Computed values

Measurements on CdTe (F-43m) find a volume of 34.01 Å³/atom (diffraction). With r2SCAN+D3(BJ), we obtain for sphalerite-type CdTe a V/N of 34.4 Å3/atom.
Calculations on orthorhombic Pb3SnTi2O9 (Pmm2) with DFT (PBE) yield a density of 7.424 g/cm³, an avg. NN distance r_NN of 2.025 angstrom, a cell length a of 3.866 angstrom, a b lattice parameter of 11.59 angstrom, a lattice parameter c of 4.892 angstrom and an average distance from the Sn site to its 5 nearest neighbors of 2.046 angstrom.
Calculations on hexagonal MoVP2Cl2 (P-6m2) with LAK yield a near-Fermi-level density of states (DOS, window half-width ≈ 0.2 eV) of 0.758 states/eV per atom.
Calculations on NiO (F-43m) with r2SCAN meta-GGA yield a magnetic moment per atom of 1.00 μB per atom.
Calculations on monoclinic NbS2Cl2 (C2/m) (-1.6% uniaxial strain parallel to [100]) with DFT-LDA (remark: doubtful) yield a hole effective mass (harmonic mean over directions) of 1.902 m_0.
Calculations on tetragonal Sr3Ti2HfO9 (P4/mmm) with MACE-MPA-0 (machine-learned potential) yield a frequency of the lowest Γ-point optical mode (negative values denote imaginary frequencies) of -194.3 1/cm.
As measured, unstrained SiSe2 (phase not stated) has a band gap of 2.4 eV. Calculations on orthorhombic SiSe2 (Ibam) (-2.4% uniaxial strain parallel to [001]) with PBE+D3(BJ) yield a theoretical band-gap energy of 1.38 eV.
With DFT (PBE), we obtain for cubic Mo2Ir (Fm-3m) (using the Mo2Co cell parameters) a near-Fermi-level density of states (DOS, window half-width ≈ 0.2 eV) of 0.741 states/eV per atom and an average Fermi velocity of 4.892 10⁵ m/s.
With PW91, we obtain for tetragonal In2AlP3 (I-4m2) a V/N of 24.3 Å3/atom.
With GW (G₀W₀@PBE), we obtain for rhombohedral SnHgS2 (R3m) a theoretical lowest direct bandgap of 1.407 eV.
With DFT-LDA, we obtain for orthorhombic PbAl2S4 (Cccm) (under biaxial strain of +2% in the (001) plane, other dimensions fixed) a hole effective mass (harmonic mean over directions) of 0.813 m_0.
Calculations on trigonal W4Se5Te3 (P3m1) (-1% uniaxial strain parallel to [1-100]) with PBE+D3(BJ) yield a cell length a of 3.330 angstrom, a lattice parameter c of 26.32 angstrom, a density of 9.885 g/cm³, an avg. NN distance r_NN of 2.591 angstrom, a min. Te–1NN distance of 2.694 angstrom and a maximum first-shell bond length around tellurium of 2.708 angstrom.
Calculations on tetragonal CsInS2 (I4/mcm) with HSE06@PBE yield a theoretical band-gap energy of 3.13 eV.
As measured, Sn (I41/amd) has a highest zone-centre phonon of 126.6 cm⁻¹ (β-Sn, Γ5 mode, zero-pressure value of fit to pressure data, Raman spectroscopy). With PET-MAD-S 1.6 (machine-learned potential), we obtain for white tin (Sn) (remark: without LO-TO splitting) a highest phonon wavenumber at q = 0 (without LO–TO splitting) of 116 1/cm.
With rigid-ion Morse (force field), we obtain for trigonal CoZnO2 (P3m1) (biaxial ε_∥ = -1.2%, (0001) plane) a V/N of 11.7 Å3/atom.
Calculations on KLaHf2O6 (Amm2) with MACE-MPA-0 (machine-learned potential) yield a V/N of 14.1 Å3/atom.
With optB88-vdW, we obtain for tetragonal In6Sb5Bi (P-4m2) a V/N of 37.6 Å3/atom.
With DFT (PBEsol), we obtain for TaSiC2 (P3m1) a near-Fermi-level density of states (DOS, window half-width ≈ 0.2 eV) of 0.487 states/eV per atom and an average Fermi velocity of 3.334 10⁵ m/s.
Calculations on cubic NbAg (Pm-3m) with PET-OMAD-S (machine-learned potential) yield a V/N of 17.4 Å3/atom.
Calculations on tetragonal Sn2CdO3 (P4/nmm) (using the Sn2ZnO3 cell parameters) with rev-vdW-DF2 yield an avg. NN distance r_NN of 2.205 angstrom and an average distance from the Cd site to its 4 nearest neighbors of 2.160 angstrom.
With PET-OMat-S (machine-learned potential), we obtain for monoclinic FeCo2Ni (P2/m) a frequency of the lowest Γ-point optical mode (negative values denote imaginary frequencies) of 129.5 1/cm.
With PET-OMat-S (machine-learned potential), we obtain for TaNbO4 (Cmmm) a Hill shear modulus of 94.99 GPa, a VRH Young's modulus of 250.7 GPa, a Poisson's ratio (Voigt–Reuss–Hill average) of 0.320, an aggregate compressional wave velocity V_P of 6.827 km/s, a polycrystalline shear wave velocity of 3.516 km/s and a Debye temperature derived from elastic moduli of 509.6 K.
Calculations on Ga3AlN3P (P3m1) (+4.5% shear strain between [11-20] and [1-100]) with PBE+D3 yield a near-Fermi-level density of states (DOS, window half-width ≈ 0.4 eV) of 0.059 states/eV per atom.
With DFT (PBE), we obtain for B1 MgTe (remark: doubtful: it includes the strain energy of another functional's geometry) a ΔE relative to the WZ phase of 66.08 meV atom⁻¹.